Computed values

Task: estimate the HSE06 hybrid DFT result for a (110)-oriented HgSnBi2 surface (No. 225) (13.5 Å thin film).
Answer: calculated bandgap energy 0.00 eV

Q: What does PBEsol+DMFT give for a neutral Fe vacancy defect (site 1 of 6) in Fe14CoGe (No. 65) (32 atoms/cell)?
A: The highest long-lived on-site d-electron moment in the paramagnetic (PM) phase is 1.918 μB and the max. instantaneous d moment is 2.399 μB.

Q: What does r2SCAN meta-GGA give for a neutral Ni vacancy in Fe3Ni (R-3m) (32-atom cell)?
A: The density of states within about 0.4 eV of the Fermi energy is 0.618 states/eV per atom, the spin polarization P close to the Fermi level is -57.50 %, the net spin magnetic moment per cell is 71.8 μB and the maximum local spin moment is 2.905 μB.

Q: What does DFT (PBEsol) give for a neutral Hf vacancy defect (site 3 of 3) in a sheet of ordered HfS0.5Se1.5 (supercell size: 36 atoms, reference: pure elements) (remark: doubtful)?
A: The ΔEf is 7.42 eV.

Q: What does SG4 give for cubic TiS2 (Fd-3m)?
A: The bulk elastic modulus is 52 GPa.
In the lab, TiS2 (P-3m1) shows a bulk modulus of 45.9 GPa (by x-ray diffraction under pressure).

Q: What does DFT (PBEsol) give for a neutral In vacancy defect in Cu2InAlO4 (No. 51) (32 atoms/cell)?
A: The net spin magnetic moment per cell is 3 μB and the maximum local spin moment is 0.275 μB.

Task: estimate the DFT (PBEsol) result for Li on the Cu site in CuFeCoGe2 (No. 13) (1 in every 6 substituted).
Answer: substitutional energy -0.33 eV

Task: estimate the HSE06 hybrid DFT result for Sc4Hf5ZrCo4 (No. 1) (remark: doubtful: it includes the strain energy of another functional's geometry).
Answer: ΔEf -0.06 eV per atom